DFT results

compound & symmetry & case & theory & remark & net magnetic moment μ [μB per atom] & experiment \\
\hline
tetragonal AlTiRu & No. 107 & [110]–[001] shear strain: +2.25% & HSE12 & - & 0.3 & - \\
rhombohedral CrZnO$_{3}$ & No. 148 & - & DFT-PBEsol & - & 0.4 & - \\
cubic Ir$_{2}$Nd & No. 227 & - & DFT-PBEsol & - & 1.0 & saturation moment per atom 0.49 μB (cubic Laves) \\
tetragonal In$_{2}$CoSc$_{3}$ & No. 123 & (110)-plane biaxial strain: -1.2% & DFT-r2SCAN & - & 0.1 & - \\
orthorhombic FeB & No. 62 & constrained to the VB lattice & PBEsol+SOC & - & 0.9 & unstrained FeB (Pnma): saturation moment per atom 0.56 μB (extrapolated to 0 K) \\
cubic CuCo & No. 221 & - & TM & - & 0.8 & - \\
tetragonal NiFe$_{5}$ & No. 123 & +1.5% strain applied along the [001] axis & DFT-r2SCAN & not the ground state & 2.4 & - \\
cubic AlCu$_{2}$Mn & No. 225 & constrained to the MnNi$_{2}$Al lattice & DFT-PBEsol & - & 0.8 & unstrained AlCu2Mn (Fm-3m): saturation moment per atom 0.95 μB (moment per Mn) \\
Nb3CoAl3Ga2 & P-62m & on the lattice of Nb3CoAl3Si2 & DFT (LDA) & - & 0.0 & - \\
hexagonal Al$_{3}$CoIr$_{2}$Ti$_{3}$ & No. 189 & - & WC & - & 0.0 & - \\
Fe4Al3Si & P4/mmm & - & DFT-HSE06 & doubtful: it relaxed to a cell whose proportions differ from the given one's by over 8% & 0.6 & - \\
Co2PdPt5 & I4/mmm & -1.2% uniaxial strain along [001] & r2SCAN+rVV10 & - & 0.8 & - \\
monoclinic Au$_{4}$Cr & No. 12 & (001)-plane biaxial strain: +4.5%, cell clamped out of plane & DFT-PBEsol & - & 0.0 & - \\
tetragonal CuNi$_{3}$ & No. 123 & - & MS2 & - & 0.5 & - \\
rhombohedral Ni$_{3}$Co & No. 166 & (0001)-plane biaxial strain: +0.8% & DFT-PBEsol & - & 0.9 & unstrained Ni3Co (Fm-3m): saturation moment per atom 0.9 μB (extrapolated to 0 K and infinite field, magnetic induction) \\
FeIr5 & Cmmm & - & optB88-vdW & - & 0.0 & - \\
tetragonal CoKO$_{2}$ & No. 129 & (001)-plane biaxial strain: -1% & DFT-r2SCAN & not the ground state & 1.0 & - \\
Mn6Se4TeS & Cm & - & DFT-r2SCAN & - & 2.5 & - \\
Fe2Ga2S5 & P-3m1 & +1.2% uniaxial strain along [11-20] & PBEsol+SOC & not the ground state & 0.8 & - \\
tetragonal ordered CoAlSi$_{0.25}$Ge$_{0.75}$ & No. 107 & - & PBEsol+SOC & - & 0.1 & - \\
monoclinic HgVBr4 & C2/m & - & rVV10 & not the ground state & 0.5 & - \\
rhombohedral SnRu$_{2}$Cr & No. 166 & - & PBEsol+SOC & - & 0.0 & - \\
tetragonal NiPt$_{2}$Ti & No. 123 & constrained to the ZrPt$_{2}$Ni lattice & SCAN & - & 0.0 & - \\
TiCo2Si & Fm-3m & - & r2SCAN-L & - & 0.5 & saturation moment per atom 0.49 μB (L2_1) \\